First-principles data

Co1 Mo5 Nb6 (Immm) by PET-OMat-S (machine-learned potential) -> formation energy -0.08 eV atom⁻¹
Al1 In5 P5 Sb1 (Pmm2) by HSE06 -> calculated energy gap 0.97 eV
Cu1 W5 (P4/mmm) by r²SCAN -> volume 15.2 A^3/atom
Cd1 Mn1 Se2 (Cm) by r²SCAN -> conduction-band effective mass 0.17 m0
Cd2 Pb3 S3 Te2 (R3m), +3% uniaxial strain along [1-100] by HSE06 -> calculated lowest direct bandgap 1.543 eV, E_strain -0.742 meV atom⁻¹, σ (uniaxial, tension positive) -0.241 GPa
orthorhombic WO3 (Pbcn) by HSE06 -> conduction-band effective mass 0.40 m0; vs lab value: WO3 (P21/c): electron mass 0.9 m_e (298 K, approximate value)
S1 Se5 Sn3 (Cm) by HSE06 -> calculated energy gap 1.39 eV; vs lab value: S1 Se5 Sn3 (alloy, P-3m1): optical gap 1.41 eV (300 K, piezoreflectance)
Co2 Ni1 Ti1 (P4/mmm) by rMS-RPBEl -> near-Fermi-level density of states (DOS, window half-width ≈ 0.2 eV) 0.544 states/eV per atom, average Fermi velocity 3.041 10⁵ m/s, spin polarization around the Fermi energy -84.18 %, maximum local spin moment 1.222 μ_B
Ba1 Cs2 Pb2 Te4 (C2/m), +1.2% shear strain between [001] and [010] by PBEsol -> directional harmonic mean hole mass ⟨1/mh*⟩⁻¹ 0.997 m0, E_strain 0.103 meV atom⁻¹, shear stress τ 0.084 GPa
In1 Rh1 (C2/m) by r²SCAN -> average nearest-neighbor distance ⟨dNN⟩ 2.722 Å, lattice parameter along the a axis 9.902 Å, b-axis lattice constant 3.098 Å, c 4.573 Å, angle between the a and c axes of the conventional cell 103.8 deg, mean distance d_avg of the 13 nearest atoms from the In site 2.954 Å
Ge1 Ni9 Sb2 (P4/mmm), -3% uniaxial strain along [001] by PBEsol+DMFT -> largest long-lived d-shell local moment in the paramagnetic state 0.098 μ_B, maximum short-time (τ = 0) d-shell moment 1.014 μ_B, quasiparticle mass renormalization 1.435
Al3 B1 N4 (P-6m2) by LDA (remark: doubtful: it includes the strain energy of another functional's geometry) -> formation energy -1.08 eV atom⁻¹
Ti2CrCN2 (Fmm2), at 8 GPa by r²SCAN -> volume 9.2 A^3/atom
Ni7 Pd1 Si8 (Cm) by PBEsol -> formation energy -0.58 eV atom⁻¹
Hf1 Mo1 Se6 Zr1 (R3) by rev-vdW-DF2 -> reflectivity R(λ = 589 nm) 32.21 %, n(193 nm) 1.721, extinction coefficient k at 193 nm 1.912
Cl1 I1 Te1 Zr1 (R3m) by HSE06+D3(BJ) -> volume 28.4 A^3/atom